Computed values

trigonal Al₅GaSb₆ [#157] / PET-MAD-S 1.6 (machine-learned potential) / C44 22.18 GPa / Poisson's ratio (Hill) 0.271 / HV (empirical estimate) 4.195 GPa / polycrystalline longitudinal sound velocity 4.483 km s⁻¹ / transverse acoustic velocity vT in polycrystalline form 2.514 km s⁻¹ / Debye temperature ΘD from the average sound velocity 269.8 K
ScGaN2 [P4/mmm] / PBE / C44 148.1 GPa
tetragonal KLi₃H₈N₄ [#82] / PET-OMAD-S (machine-learned potential) / C44 1.49 GPa / Poisson's ratio (Hill) 0.339
Cu3Au-type TiZn₃ / optB88-vdW / C44 78.74 GPa / Poisson's ratio (Hill) 0.289 / polycrystalline longitudinal sound velocity 4.955 km s⁻¹ / transverse acoustic velocity vT in polycrystalline form 2.700 km s⁻¹ / Debye temperature ΘD from the average sound velocity 365.0 K
tetragonal KLiMnS₂ [#119] / PET-OMat-S (machine-learned potential) (remark: not the ground state) / C44 2.89 GPa / Poisson's ratio (Hill) 0.330 / polycrystalline longitudinal sound velocity 4.097 km s⁻¹ / transverse acoustic velocity vT in polycrystalline form 2.062 km s⁻¹ / Debye temperature ΘD from the average sound velocity 245.6 K
ZrGe [Fm-3m] / PBE / C44 23.21 GPa
tetragonal TiWTe₈ [#89] / PBE / C44 9.63 GPa
trigonal Sn₂SbAuS₅ [#156] / PET-OMAD-S (machine-learned potential) / C44 6.53 GPa
LiAuGa2 [Fm-3m], on the lattice of LiIrGa2 / r2SCAN / C44 69.95 GPa / Poisson's ratio (Hill) 0.433
rhombohedral YSc₂Ga₂N₅ [#166] / PET-OMat-S (machine-learned potential) / C44 63.19 GPa
trigonal SnSi₄C₅ [#156] / PET-OMAD-S (machine-learned potential) / C44 116.5 GPa
Li2NbSbSe6 [R-3] / PET-OMAD-S (machine-learned potential) / C44 22.93 GPa / Poisson's ratio (Hill) 0.306 / polycrystalline longitudinal sound velocity 3.462 km s⁻¹ / transverse acoustic velocity vT in polycrystalline form 1.830 km s⁻¹ / Debye temperature ΘD from the average sound velocity 218.7 K
rhombohedral Mn₂ZrGeO₆ [#146] / MACE-MPA-0 (machine-learned potential) / C44 67.89 GPa / Poisson's ratio (Hill) 0.320 / polycrystalline longitudinal sound velocity 7.069 km s⁻¹ / transverse acoustic velocity vT in polycrystalline form 3.636 km s⁻¹ / Debye temperature ΘD from the average sound velocity 531.8 K
BiScSTe2 [R3m] / MACE-MPA-0+D3(BJ) (machine-learned potential) / C44 20.74 GPa / Poisson's ratio (Hill) 0.273
trigonal YGaN₂ [#156] / PET-MAD-S 1.6 (machine-learned potential) / C44 35.55 GPa / Poisson's ratio (Hill) 0.359 / polycrystalline longitudinal sound velocity 5.910 km s⁻¹ / transverse acoustic velocity vT in polycrystalline form 2.769 km s⁻¹ / Debye temperature ΘD from the average sound velocity 377.5 K
fluorite-type CoSi2 [Fm-3m] / PBE / C44 85.53 GPa [measured: C44 84 GPa (single crystal, 298 K, ultrasonic)]
half-Heusler TiNiGe [F-43m] / PBEsol / C44 100.5 GPa / Poisson's ratio (Hill) 0.264 / polycrystalline longitudinal sound velocity 6.466 km s⁻¹ / transverse acoustic velocity vT in polycrystalline form 3.663 km s⁻¹ / Debye temperature ΘD from the average sound velocity 496.2 K
cubic LuNiP [#216] / r2SCAN / C44 47.53 GPa / Poisson's ratio (Hill) 0.313 / polycrystalline longitudinal sound velocity 4.761 km s⁻¹ / transverse acoustic velocity vT in polycrystalline form 2.486 km s⁻¹ / Debye temperature ΘD from the average sound velocity 325.0 K
tetragonal Ca₆PSbCl₆ [#123] / PET-OMAD-S (machine-learned potential) / C44 18.26 GPa / Poisson's ratio (Hill) 0.232 / polycrystalline longitudinal sound velocity 5.227 km s⁻¹ / transverse acoustic velocity vT in polycrystalline form 3.088 km s⁻¹ / Debye temperature ΘD from the average sound velocity 338.7 K
rhombohedral SrFe₂TiO₆ [#146] / MACE-MPA-0 (machine-learned potential) / C44 46.84 GPa / Poisson's ratio (Hill) 0.335 / polycrystalline longitudinal sound velocity 6.905 km s⁻¹ / transverse acoustic velocity vT in polycrystalline form 3.442 km s⁻¹ / Debye temperature ΘD from the average sound velocity 505.1 K
trigonal Zn₃Hg₃Se₂Te₄ [#156] / PBEsol (remark: doubtful) / C44 15.92 GPa / Poisson's ratio (Hill) 0.358 / polycrystalline longitudinal sound velocity 3.103 km s⁻¹ / transverse acoustic velocity vT in polycrystalline form 1.458 km s⁻¹ / Debye temperature ΘD from the average sound velocity 158.7 K
trigonal GaAlN₂ [#156] / PET-MAD-S 1.6+D3(BJ) (machine-learned potential) / C44 103.1 GPa / Poisson's ratio (Hill) 0.251 / HV (empirical estimate) 17.86 GPa / polycrystalline longitudinal sound velocity 8.616 km s⁻¹ / transverse acoustic velocity vT in polycrystalline form 4.968 km s⁻¹ / Debye temperature ΘD from the average sound velocity 742.9 K
rhombohedral Ga₂Al₃N₄As [#160] / PET-OMAD-S (machine-learned potential) / C44 54.07 GPa
Al2NP [P3m1] / LDA / C44 50.25 GPa / Poisson's ratio (Hill) 0.292 / HV (empirical estimate) 8.846 GPa / polycrystalline longitudinal sound velocity 8.449 km s⁻¹ / transverse acoustic velocity vT in polycrystalline form 4.576 km s⁻¹ / Debye temperature ΘD from the average sound velocity 620.9 K
tetragonal VHfCN [#123] / MACE-MPA-0 (machine-learned potential) / C44 132.6 GPa / Poisson's ratio (Hill) 0.228 / polycrystalline longitudinal sound velocity 6.842 km s⁻¹ / transverse acoustic velocity vT in polycrystalline form 4.061 km s⁻¹ / Debye temperature ΘD from the average sound velocity 606.3 K
CoCu2In [P4mm] / PET-OMat-S (machine-learned potential) / C44 66.70 GPa / Poisson's ratio (Hill) 0.389
2H-silver / MACE-MPA-0 (machine-learned potential) / C44 23.38 GPa / Poisson's ratio (Hill) 0.345 / polycrystalline longitudinal sound velocity 3.424 km s⁻¹ / transverse acoustic velocity vT in polycrystalline form 1.664 km s⁻¹ / Debye temperature ΘD from the average sound velocity 212.3 K [measured: Ag (Fm-3m): Poisson's ratio 0.37 (polycrystal, 295 K), longitudinal speed of sound 3.65 km/s (isotropic), transverse speed of sound 1.61 km/s (isotropic); Ag (phase not stated): Debye temperature 220 K (100 to 300 K, calorimetric, chosen to fit specific heat at 100-300 K)]
rock-salt zirconium nitride / LDA / C44 132.5 GPa / Poisson's ratio (Hill) 0.250 / polycrystalline longitudinal sound velocity 8.282 km s⁻¹ / transverse acoustic velocity vT in polycrystalline form 4.781 km s⁻¹ / Debye temperature ΘD from the average sound velocity 699.0 K [measured: C44 138 GPa (rock salt), Poisson's ratio 0.26, Debye temperature 515 K (calorimetric, heat capacity)]
tetragonal Ni₃Pt₂Mn [#123] / PET-OMat-S (machine-learned potential) / C44 102.0 GPa
tetragonal MnFeCo₆ [#123] / PET-OMat-S (machine-learned potential) / C44 119.3 GPa / Poisson's ratio (Hill) 0.191 / polycrystalline longitudinal sound velocity 4.795 km s⁻¹ / transverse acoustic velocity vT in polycrystalline form 2.964 km s⁻¹ / Debye temperature ΘD from the average sound velocity 437.1 K
PtCo3Si4 [R3] / MACE-MPA-0 (machine-learned potential) / C44 74.37 GPa / Poisson's ratio (Hill) 0.345 / polycrystalline longitudinal sound velocity 6.237 km s⁻¹ / transverse acoustic velocity vT in polycrystalline form 3.031 km s⁻¹ / Debye temperature ΘD from the average sound velocity 446.6 K
cubic niobium carbide / r2SCAN / C44 177.7 GPa / Poisson's ratio (Hill) 0.224 / polycrystalline longitudinal sound velocity 8.758 km s⁻¹ / transverse acoustic velocity vT in polycrystalline form 5.223 km s⁻¹ / Debye temperature ΘD from the average sound velocity 768.1 K [measured: C44 150 GPa (rock salt, single crystal), Poisson's ratio 0.22 (298 K), Debye temperature 761 K (NaCl type, calorimetric)]